Simulation summary

## Cs2SnCl2I2 (space group I4/mmm)
SevenNet-l3i5 (machine-learned potential) results
cell volume per atom: 44.6 Å^3/atom

## CdSn4Te5 (space group I4/m)
PBEsol results
cell volume per atom: 30.2 Å^3/atom

## rhombohedral Sn₂BiSbSe₆ (space group No. 146)
rev-vdW-DF2 results
cell volume per atom: 28.9 Å^3/atom

## orthorhombic MoW₃Pt₄ (space group No. 42)
PBEsol results
cell volume per atom: 15.0 Å^3/atom

## orthorhombic Ir₃Ni (space group No. 69)
r2SCAN results
cell volume per atom: 13.4 Å^3/atom

## Mg2Cd3STe4 (space group R3m)
PET-MAD-S 1.6 (machine-learned potential) results
cell volume per atom: 32.3 Å^3/atom

## Sr5N2Se2 (space group C2/m)
PBEsol results
cell volume per atom: 25.6 Å^3/atom

## orthorhombic Hf₂B₃C (space group No. 44)
PBEsol results
cell volume per atom: 9.4 Å^3/atom

## hexagonal K₄MgCdSn₂ (space group No. 187)
PET-MAD-S 1.6 (machine-learned potential) results
cell volume per atom: 36.0 Å^3/atom

## orthorhombic YZn₂Sn₂ (space group No. 63)
PBEsol results
cell volume per atom: 20.6 Å^3/atom

## monoclinic Nb₂PdS₆ (space group No. 12)
rVV10 results
cell volume per atom: 20.0 Å^3/atom

## monoclinic Cu₄SnSiTe₆ (space group No. 8)
PBEsol results
cell volume per atom: 26.9 Å^3/atom

## Gd2S3-type Sc₂O₃ (space group No. 62)
rigid-ion Morse (force field) results
cell volume per atom: 11.2 Å^3/atom
experimental value: Sc2O3 (Ia-3): volume 11.80 Å³/atom (diffraction)

## wurtzite InBi
PBEsol results
cell volume per atom: 37.6 Å^3/atom
experimental value: InBi (P4/nmm): volume 29.88 Å³/atom (diffraction)

## tetragonal V₃Cr₂ (space group No. 139)
r2SCAN results
cell volume per atom: 12.4 Å^3/atom

## tetragonal SrGa₂S₄ (space group No. 97)
r2SCAN results
remark: doubtful: two programs disagree under PBEsol
cell volume per atom: 23.8 Å^3/atom

## trigonal CdHfN₂ (space group No. 156)
HSE06 results
cell volume per atom: 13.6 Å^3/atom

## CsRbO2Cl (space group Cm)
r2SCAN+D3(BJ) results
cell volume per atom: 28.8 Å^3/atom

## monoclinic Cd₂Zn₆SeSTe₆ (space group No. 8)
PBEsol results
cell volume per atom: 27.5 Å^3/atom

## SbS2 (space group C2/m)
rVV10 results
cell volume per atom: 24.3 Å^3/atom

## orthorhombic BaMg₅Pt₂ (space group No. 71)
PET-OMat-S (machine-learned potential) results
cell volume per atom: 24.0 Å^3/atom

## cubic BaSnO3 (space group Pm-3m)
optB88-vdW results
cell volume per atom: 14.9 Å^3/atom
experimental value: volume 13.87 Å³/atom (diffraction)

## Ti6AsPO (space group Cm)
r2SCAN results
cell volume per atom: 14.2 Å^3/atom

## rhombohedral RbGdO₂ (space group No. 166)
CHGNet 0.3.0 (machine-learned potential) results
cell volume per atom: 18.1 Å^3/atom
experimental value: volume 17.79 Å³/atom (diffraction)